First-principles data

Crystal; Symmetry; Case; Method; Remark; Calculated smallest valence-to-conduction band gap at the same k-point [eV]; experiment
Mo2Se3Te; P3m1; -1% biaxial strain in the (0001) plane; GW (G0W0@PBE); -; 1.591; Mo2Se3Te (alloy, P63/mmc): optical gap = 1.42 eV (1 layer, photoluminescence peak)
MgZn5O6; R3; at 6 GPa; revTPSS; -; 1.121; -
Hf2SiN4; Cc; -; HSE06@PBE; -; 3.649; -
SnF4; I4/mmm; under biaxial strain of +0.8% in the (001) plane; r2SCAN+D3(BJ); -; 4.231; -
FeSi-type RuSi; P2_13; -; DFT (LDA); -; 0.327; band gap = 0.31 eV (activated resistivity)
Li2SiO3; Cmc2_1; -; HSE06@PBE; -; 7.668; -
Cu2PbZrS4; Pm; -; DFT (r2SCAN); -; 0.616; -
In2AlN3; Imm2; -; LAK; -; 1.289; -
Ba2ZrTiO6; P4/mmm; +2.4% equibiaxial strain in (001), other strain components zero; hybrid DFT (HSE06); -; 3.723; -
CsK3Cl4; R-3m; uniaxial strain ε = -2.4% along [11-20]; PBE+D3(BJ); -; 4.895; -
AlSb; -; with the lattice vectors of GaSb; r2SCAN+D3(BJ); -; 2.344; unstrained AlSb (F-43m): smallest direct gap = 2.3 eV
AuNaTe4; P2/c; at 8 GPa; revPBE; doubtful: the gap is so narrow that the bands may be crossed or inverted; 0.416; -
W2Se3Te; P3m1; ε = -3% along [11-20], all other strain components zero; GLLB-SC; -; 1.698; -
alpha-GeTe; -; at 3 GPa; DFT (r2SCAN); -; 0.521; -
anatase TiO2; -; -; PBE0; -; 4.792; smallest direct gap = 3.98 eV (anatase, experiment quoted from earlier work)
Sc3InN4; Pm-3m; -; hybrid DFT (HSE06); -; 1.753; -